Computed values

CaO (burnt lime) by vdW-DF-cx → theoretical band gap 3.64 eV; vs experiment: band gap 7.0 eV
Nowotny–Juza lithium zinc arsenide by HSE06@PBE → theoretical band gap 1.55 eV; vs experiment: band gap 1.51 eV
B2 MnNi, +1.6% uniaxial strain along [110] by HSEsol → theoretical band gap 0.00 eV; vs experiment: unstrained MnNi (L1_0, P4/mmm): band gap 0 eV (a metal, no gap)
SnRuZr [P6̄2m], on the lattice of ZrRuAl by HSE06 → theoretical band gap 0.00 eV
GaN (gallium mononitride), +2.4% uniaxial strain along [11-20] by DD-r2SCANH → theoretical band gap 3.38 eV; vs experiment: unstrained GaN (2H, P63mc): band gap 3.4 eV
Mg₂BaS₃ [Immm] by DD-RSH-CAM → theoretical band gap 3.58 eV
Mg3Cd2ZnO6 [Amm2] by B3LYP → theoretical band gap 2.64 eV
YBaSe₂F [P4/mmm] by QSGW → theoretical band gap 3.28 eV
Ti₅ZrO₃ [P31m] by PBEsol+SOC → theoretical band gap 0.00 eV
ordered In₀.₈Ga₀.₂As [R3m] by HSE06 → theoretical band gap 0.29 eV; vs experiment: In0.8Ga0.2As (alloy, zinc blende, F-43m): band gap 0.52 eV (film, 300 K, photoluminescence)
NaKPH [P3m1] by LDA → theoretical band gap 1.18 eV
Fe₄TiSc [F4̄3m] by HSE12s (remark: doubtful) → theoretical band gap 0.00 eV
V₂ScYO₈ [I4̄] by HSEsol → theoretical band gap 4.00 eV
ScS₂ [C2/m] by HSE06 → theoretical band gap 2.39 eV
MgBaSbH [P3m1] by HSE06 → theoretical band gap 2.27 eV
CdMg₂Te₃ [Cc] by r²SCAN → theoretical band gap 2.39 eV
MoK₂Cl₄Br₂ [I4/mmm] by r²SCAN (remark: doubtful: the gap is so narrow that the bands may be crossed or inverted) → theoretical band gap 0.12 eV
atokite (SnPd₃), +2% biaxial strain in the (110) plane by PBEsol → theoretical band gap 0.00 eV
ordered Ge₀.₁₂₅Si₀.₈₇₅ [Amm2] by HSE06 → theoretical band gap 1.10 eV
Zn3SSeTe [Imm2] by HSE06 → theoretical band gap 2.12 eV
Mo2Ru3Ni [P3m1], +0.75% shear strain between [11-20] and [1-100] by HSE06 → theoretical band gap 0.00 eV
Ga₄In₃PAs₆ [Cm] by HISS → theoretical band gap 1.38 eV
Ni₃Mo [P6₃/mmc] by BLYP → theoretical band gap 0.00 eV
Ni₂LaCaSi₄ [Amm2], +3% biaxial strain in the (100) plane, other dimensions held by HSE06 → theoretical band gap 0.00 eV
ordered Ga₀.₅In₀.₅S [R3m] by TPSSh → theoretical band gap 1.16 eV
CdZn3STe3 [R3m] by TPSSh → theoretical band gap 1.60 eV
SnAlSbTe₄ [R3m] by HSE06 → theoretical band gap 0.00 eV
ZnPd₃ [Pm3̄m] by HISS → theoretical band gap 0.00 eV
LiAg₄I₅ [R3̄m] by optB88-vdW → theoretical band gap 1.02 eV
Al₂InIr₃ [P4/mmm] by HSE12s → theoretical band gap 0.00 eV
ordered PdIn₀.₅Al₀.₅ [P6₃/mmc] by LDA → theoretical band gap 0.00 eV
SnNi₂O₄ [Fd3̄m] by HSE06 (remark: not the ground state) → theoretical band gap 2.21 eV